DFT results

We ran PBE on LiPN2 [I-42d] and found that its formation energy per atom is -0.83 eV/atom.

We ran rSCAN on InGaAl2Sb4 [Cm] (remark: doubtful: it includes the strain energy of another functional's geometry) and found that its formation energy per atom is -0.24 eV/atom.

When a 2D sheet of orthorhombic SeSn [Pnma] (1 layer) is calculated with rev-vdW-DF2, the formation energy per atom is -0.33 eV/atom.

When a sheet of Hf2Zr2S4TeSe3 is calculated with PBEsol, the formation energy per atom is -1.39 eV/atom.

We ran SevenNet-0 (machine-learned potential) on Al2Ge2O7 [C2/c] and found that its formation energy per atom is -2.31 eV/atom.

We ran SevenNet-0 (machine-learned potential) on AlAs3GaIn [P3m1] and found that its formation energy per atom is -0.34 eV/atom.

When RbTeTl [Pnma] is calculated with BLYP+D3(BJ) (remark: doubtful: it includes the strain energy of another functional's geometry), the formation energy per atom is -0.77 eV/atom.

We ran PBEsol on Al2NP [P3m1] (remark: doubtful: it includes the strain energy of another functional's geometry) and found that its formation energy per atom is -0.70 eV/atom.

We ran SevenNet-l3i5 (machine-learned potential) on LaScTa2O8 [C222] and found that its formation energy per atom is -3.15 eV/atom.

We ran PET-MAD-S 1.6 (machine-learned potential) on AlB3In2N6 [P31m] and found that its formation energy per atom is -0.33 eV/atom.

We ran PET-OMat-S (machine-learned potential) on Cu3NiZn4 [I4/mmm] and found that its formation energy per atom is -0.13 eV/atom.

When a sheet of GeBi2Te4 [R3m] (1 layer) is calculated with MS2 (remark: doubtful: it includes the strain energy of another functional's geometry), the formation energy per atom is -0.14 eV/atom.

When BaSrZr2O6 [Imm2] is calculated with MACE-MPA-0 (machine-learned potential), the formation energy per atom is -3.38 eV/atom.

When a 2D sheet of ordered GeS0.5Se0.5 [P21/m] (1 layer) is calculated with PET-OMat-S (machine-learned potential) (remark: doubtful: it includes the strain energy of another functional's geometry), the formation energy per atom is -0.21 eV/atom.

We ran RPBE on SrLa2In [Fm-3m] and found that its formation energy per atom is -0.15 eV/atom.

We ran WC on AlCoCu [I4mm] (remark: doubtful: it includes the strain energy of another functional's geometry) and found that its formation energy per atom is -0.19 eV/atom.

We ran r²SCAN+D4 on BiSbTe3 [R-3m] and found that its formation energy per atom is -0.20 eV/atom.

When CMoTi [P3m1] is calculated with RPBE (remark: doubtful: it includes the strain energy of another functional's geometry), the formation energy per atom is -0.49 eV/atom.

We ran LAK on O8ScTa2Y [P1] (remark: doubtful: it includes the strain energy of another functional's geometry) and found that its formation energy per atom is -3.52 eV/atom.

When Al3BIn5N12Sc3 [P31m] is calculated with r²SCAN+D3(BJ)-ATM, the formation energy per atom is -0.89 eV/atom.

We ran LDA on Li3O4Sb [I4/mmm] (remark: doubtful: it includes the strain energy of another functional's geometry) and found that its formation energy per atom is -2.05 eV/atom.

We ran PBE+rVV10L on Sn2Ge6TeSSe6 [Cm] (remark: doubtful: it includes the strain energy of another functional's geometry) and found that its formation energy per atom is -0.28 eV/atom.

When Cu5Zn2 [C2/m] is calculated with PBEsol, the formation energy per atom is -0.05 eV/atom.

When Sb2Se3 [Pnma] is calculated with r²SCAN+D4 (remark: doubtful: it includes the strain energy of another functional's geometry), the formation energy per atom is -0.28 eV/atom. Experimentally, it has a formation enthalpy of -0.2647 eV/atom (298 K).

We ran PBE on rutile O2Sn [P42/mnm] and found that its formation energy per atom is -1.64 eV/atom. Measurements on it find a formation enthalpy of -570 kJ/mol.

We ran PET-OMAD-S (machine-learned potential) on 1T-PtSSe (remark: doubtful: it includes the strain energy of another functional's geometry) and found that its formation energy per atom is -0.41 eV/atom.

When Bi4PO4Cl [C2/m] is calculated with SevenNet-l3i5 (machine-learned potential), the formation energy per atom is -0.93 eV/atom.

We ran SCAN on Ga2HfMoO8 [Cm] (remark: doubtful: it includes the strain energy of another functional's geometry) and found that its formation energy per atom is -2.48 eV/atom.

When Ge2NiPt [P21/c] is calculated with r2SCAN (remark: doubtful: it includes the strain energy of another functional's geometry), the formation energy per atom is -0.36 eV/atom.

We ran PET-MAD-S 1.6 (machine-learned potential) on a sheet of Sn3SiGeC3 [P3m1] (1 layer) (remark: doubtful: it includes the strain energy of another functional's geometry) and found that its formation energy per atom is 0.49 eV/atom.

We ran PBEsol on BaSi2 [Pnma] and found that its formation energy per atom is -0.38 eV/atom. Experiment gives it a formation enthalpy of -140 kJ/mol (powder, Knudsen effusion vapour pressures).

We ran PBEsol on monoclinic Ga2O3 (remark: doubtful: it includes the strain energy of another functional's geometry) and found that its formation energy per atom is -1.88 eV/atom. As measured, it has a formation enthalpy of -1079 kJ/mol.